{"compound": "Ge3 La1", "space_group": "R-3m, No. 166", "method": "DFT (PBEsol)", "density [g/cm³]": 7.04, "states at Fermi level [per eV per atom]": 0.44}
{"compound": "cotunnite-type CaF2", "experiment": "CaF2 (Fm-3m): cohesive energy 1548 kJ/mol, or 5.348 eV per atom (298 K, enthalpy of atomization at 25 C); CaF2 (fluorite, Fm-3m): density 3.1 g/cm³ (specific gravity of mineral)", "method": "r2SCAN meta-GGA", "density [g/cm³]": 3.52, "energy above competing phases [meV/atom]": 35, "cohesive energy [eV/atom]": 5.49}
{"compound": "L21 Ir2MnGa", "method": "r2SCAN meta-GGA", "spin polarisation of the current, negative for the minority spin [%]": 0.0, "lowest plasma frequency of any direction [eV]": 4.51, "highest plasma frequency of any direction [eV]": 4.51, "resistivity times mean free path [10⁻¹⁶ Ω m²]": 12.8, "resistivity times mean free path, along the best axis [10⁻¹⁶ Ω m²]": 12.8, "resistivity times mean free path, along the worst axis [10⁻¹⁶ Ω m²]": 12.8}
{"compound": "Pd1 Pt2 S6", "space_group": "P3m1, No. 156", "method": "r²SCAN+rVV10", "magnetic moment [μB/atom]": 0.0}
{"compound": "As2 Ca1 Sn2", "space_group": "R-3m, No. 166", "method": "HSE06 with spin-orbit coupling", "inversion energy by HSE06 (negative if inverted) [eV]": -0.14, "band gap by HSE06 with spin-orbit coupling [eV]": 0.00, "topological band gap by HSE06 [eV]": 0.00}
{"compound": "Cl3 Sc1 Y1", "space_group": "C2/m, No. 12", "system": "gap: own, wavelength: 1550, thickness: 500", "method": "r²SCAN+rVV10", "calculated height of the onset of absorption above the band gap [eV]": 0.10, "spread of the onset of absorption between polarisations [eV]": 0.06, "absorption coefficient at 1550 nm [per μm]": 0.00, "limiting solar efficiency of a film 500 nm thick [%]": 26.6, "refractive index at 1550 nm": 3.27, "birefringence at 1550 nm": 0.295}
{"compound": "In2 Te3", "space_group": "Cc, No. 9", "experiment": "In2 Te3 (F-43m): volume 35.18 Å³/atom (diffraction)", "method": "r²SCAN+rVV10", "volume [Å³/atom]": 36}
{"compound": "Hf1 Li2 N2", "space_group": "P-3m1, No. 164", "method": "HSE06 hybrid DFT", "formation energy [eV/atom]": -1.3}
{"compound": "CaPbF4", "space_group": "I41/amd", "method": "r²SCAN+rVV10", "formation energy [eV/atom]": -3.4}
{"compound": "B2 Cs1 Nb1 O6", "space_group": "Cm, No. 8", "method": "r²SCAN, of the electrons alone, at long wavelengths", "refractive index": 1.794, "birefringence": 0.086}
{"compound": "I1 Li1 Na4 O6", "space_group": "C2/m, No. 12", "method": "r²SCAN, of the electrons alone, at long wavelengths", "refractive index": 1.662, "birefringence": 0.029}
{"compound": "LiMgRh3Zn", "space_group": "P-6", "method": "DFT (PBEsol)", "resistivity at 300 K of a square wire 8 nm wide [μΩ cm]": 24.3}
{"compound": "Zr2P3S", "space_group": "P4/nmm", "method": "r²SCAN+rVV10, from the Fermi surface", "mean plasma frequency [eV]": 4.04}
{"compound": "Fe1 Ru1 Ti2", "space_group": "Fm-3m, No. 225", "method": "DFT (PBEsol)", "formation energy [eV/atom]": -0.6}
{"compound": "Li2BeF4", "space_group": "Fddd", "method": "r2SCAN meta-GGA", "electronic permittivity": 1.90}
{"compound": "Th2 Zn17", "space_group": "R-3m, No. 166", "method": "r2SCAN meta-GGA", "calculated band gap [eV]": 0.0}
{"compound": "Be1 La1 Si1", "space_group": "P-6m2, No. 187", "method": "r2SCAN meta-GGA", "volume [Å³/atom]": 20}
{"compound": "Ba1 O3 Ti1", "space_group": "P4/mbm, No. 127", "method": "r2SCAN meta-GGA", "magnetic moment [μB/atom]": 0.0}
{"compound": "As4 Br1 Li1 O6", "space_group": "C2/m, No. 12", "method": "r2SCAN meta-GGA", "electronic permittivity": 3.79}
{"compound": "Eu2 O4 Si1", "space_group": "P21/c, No. 14", "method": "r2SCAN meta-GGA", "mean linear thermal expansion at 300 K in the full quasi-harmonic approximation by r2SCAN [10⁻⁶/K]": 10.8, "share of the positive part of the expansion at 300 K that modes with a negative Grüneisen parameter cancel, by r2SCAN [%]": 0.0}
{"compound": "Al1 O4 W1", "space_group": "C2/m, No. 12", "method": "DD-r²SCANH with spin-orbit coupling", "excess of the least direct gap over the band gap by DD-r2SCANH [eV]": 0.04}
{"compound": "Cl2 I6 Mg3 Sn1", "space_group": "P-3m1, No. 164", "method": "r²SCAN+rVV10", "magnetic moment [μB/atom]": 0.0}
{"compound": "wurtzite GaAs", "space_group": "P63mc", "experiment": "GaAs (F-43m): cohesive energy 3.26 eV per atom; GaAs (zincblende, F-43m): density 5.317 g/cm³", "method": "r²SCAN+rVV10", "density [g/cm³]": 5.34, "energy above competing phases [meV/atom]": 12, "cohesive energy [eV/atom]": 3.48}
{"compound": "Ir2 Si2 Y1", "space_group": "I4/mmm, No. 139", "method": "r2SCAN meta-GGA", "resistivity at 300 K [μΩ cm]": 18}